Calculated properties

orthorhombic B3N2P (Imm2) ([001]–[100] shear strain: +4.5%) was studied in HSE06@PBE, where its calculated bandgap equals 1.68 eV.
Within rSCAN, cubic CuCr2O4 (copper chromite) (Fd-3m) is found to have a maximum atom-resolved spin moment of 2.732 μ_B. In the lab, CuCr2O4 (Fddd) shows an ordered moment of 2.61 μB (for Cr, 2 K, neutron powder diffraction).
Within SCAN, cubic AgCu2Zr (Fm-3m) is found to have a density of electronic states g(E) within roughly 0.2 eV on either side of the Fermi level of 0.655 states/eV per atom and a Fermi velocity averaged over the Fermi surface of 4.404 10⁵ m/s.
Within HSE, CuGaO2 (Pna21) (-1% biaxial strain in the (100) plane) is found to have a calculated bandgap of 1.33 eV. In experiments on unstrained CuGaO2 (Pna21), the band gap is 1.47 eV (powder, diffuse reflectance absorption edge).